DFT results

PET-OMat-S (machine-learned potential) predicts that rhombohedral sodium niobium oxide (#161) has a volume of 12.6 Å³ per atom. Experimentally, it has a volume of 11.93 Å³/atom (84 K, diffraction).
DFT (PBEsol) gives spinel Y2CdS4 (Fd-3m) (+0.5% biaxial strain in the (001) plane) a lowest optical phonon at the zone centre (negative if imaginary) of 52.54 cm⁻¹.
r2SCAN meta-GGA gives WTaAs2 (#25) (-3.6% biaxial strain in the (100) plane, other dimensions held) (remark: without LO-TO splitting) a highest zone-center phonon frequency of 304 cm⁻¹.
vdW-DF-cx gives GeBi4Te7 (#164) a volume of 32.8 Å³ per atom.
DFT (PBEsol) gives SnRh2Ir (#139) a volume of 15.1 Å³ per atom.
DFT (PBEsol) gives marcasite-type iron diselenide (#58) (+3% uniaxial strain along [001]) (remark: doubtful) a volume of 16.2 Å³ per atom. Measurements on unstrained FeSe2 (Pnnm) find a volume of 16.58 Å³/atom (diffraction).
r2SCAN meta-GGA gives InAlPAs (#160) (+0.8% biaxial strain in the (11-20) plane) (remark: doubtful: it includes the strain energy of another functional's geometry) an energy relative to the unstrained cell of 4.530 meV/atom.
r2SCAN meta-GGA gives Ni3GeSi2 (#6) (+2% uniaxial strain along [001]) a volume of 11.9 Å³ per atom.
r2SCAN meta-GGA predicts that Zr5HfN6 (#187) (+2% biaxial strain in the (10-10) plane, other dimensions held) has a mean distance to the nearest neighbour of 2.296 Å, a shortest distance from Zr to its first shell of neighbours of 2.301 Å and a longest distance from Zr to its first shell of neighbours of 2.346 Å.
r2SCAN meta-GGA gives Sn2SeTe (#166) (remark: without LO-TO splitting) a highest zone-center phonon frequency of 128 cm⁻¹.
DFT-LDA predicts that SnPb4S3Te2 (#107) (-2% uniaxial strain along [110]) has a lattice constant a of 4.258 Å, a lattice constant c of 30.32 Å, a density of 7.848 g/cm³, a mean distance to the nearest neighbour of 2.869 Å, a shortest distance from Pb to its first shell of neighbours of 2.813 Å and a longest distance from Pb to its first shell of neighbours of 3.446 Å.
DFT-LDA predicts that PbSi2Ge3 (#119) (remark: doubtful) has a density of states within about 0.2 eV of the Fermi level of 0.056 states/eV per atom.
DFT-LDA predicts that ZrHf (#187) (+2% biaxial strain in the (0001) plane) has a lowest optical phonon at the zone centre (negative if imaginary) of 77.84 cm⁻¹.
DFT (PBEsol) predicts that antifluorite lithia (+3.6% biaxial strain in the (001) plane, other dimensions held) has an energy relative to the unstrained cell of 13.87 meV/atom and a mean in-plane stress, positive in tension of 7.209 GPa.
DFT (PBE) predicts that ScGaO3 (C2/m) (remark: doubtful) has a hole mass (harmonic mean over directions) of 1.406 m_e.
DFT (PBE) predicts that a free-standing 2D crystal of Si3C5 (remark: doubtful) has an electron affinity of 4.16 eV.
PET-OMAD-S+D3(BJ) (machine-learned potential) predicts that GaBNAs (#187) (-1% uniaxial strain along [11-20]) has a lowest optical phonon at the zone centre (negative if imaginary) of -62.85 cm⁻¹.
DFT (PBEsol) predicts that TaWMoRu (F-43m) (+3% biaxial strain in the (001) plane) has a density of states within about 0.2 eV of the Fermi level of 0.842 states/eV per atom, a mean Fermi velocity of 3.555 10⁵ m/s, an energy relative to the unstrained cell of 40.36 meV/atom and a mean in-plane stress, positive in tension of 13.45 GPa.
PET-OMat-S (machine-learned potential) gives Ge3Si (R3m) (-2.25% biaxial strain in the (0001) plane, other dimensions held) an energy relative to the unstrained cell of 12.71 meV/atom and a mean in-plane stress, positive in tension of -4.175 GPa.
r2SCAN meta-GGA gives yttrium chromite (#221) (remark: not the ground state) a net magnetic moment of 0.60 μB per atom.
DFT (PBE) gives Sn2BiLiO6 (#146) a mean electron effective mass of 1.01 electron masses.
DFT (PBEsol) predicts that AgAl3 (#221) (on the lattice of Pt3Ag) has an elastic constant C44 of 25.86 GPa, a Poisson's ratio (Hill average) of 0.371, a longitudinal speed of sound in a polycrystal of 5.820 km/s, a transverse speed of sound in a polycrystal of 2.633 km/s and an elastic Debye temperature of 356.3 K.
DFT (PBE) predicts that Al2CuNi (#123) (+3% biaxial strain in the (001) plane) has a lattice constant a of 3.016 Å, a lattice constant c of 5.690 Å, a density of 5.655 g/cm³, a mean distance to the nearest neighbour of 2.547 Å, a shortest distance from Al to its first shell of neighbours of 2.531 Å and a longest distance from Al to its first shell of neighbours of 3.016 Å.
DFT-LDA predicts that potassium chromium disulfide (#166) (-3.6% biaxial strain in the (0001) plane, other dimensions held) has a net magnetic moment of 0.75 μB per atom.
DFT (PBEsol) predicts that In2BAlN4 (#82) has a volume of 11.1 Å³ per atom.
DFT (PBE) predicts that B2 TiCo (Pm-3m) (-2.25% uniaxial strain along [111], other dimensions held) has a mean distance to the nearest neighbour of 2.515 Å, a shortest distance from Ti to its first shell of neighbours of 2.515 Å and a longest distance from Ti to its first shell of neighbours of 2.566 Å.
DFT (PBE) predicts that Ca3SeTe2 (#187) has a lowest optical phonon at the zone centre (negative if imaginary) of 54.82 cm⁻¹.
DFT (PBEsol) predicts that ZnCdTe2 (#156) (-1.5% uniaxial strain along [11-20]) has a volume of 30.6 Å³ per atom.
SevenNet-0+D3(BJ) (machine-learned potential) gives InAl5As3P3 (#1) a volume of 22.2 Å³ per atom.
PET-OMAD-S (machine-learned potential) predicts that Mg2AsH (P4/mmm) has a lowest optical phonon at the zone centre (negative if imaginary) of 98.07 cm⁻¹.
AM05 predicts that HfSn3S8 (I-42m) has a computed band gap of 0.00 eV.
PBE0 gives ZnTe (F-43m) a computed smallest direct gap of 2.612 eV. Experiment gives it a band gap of 2.26 eV (298 K).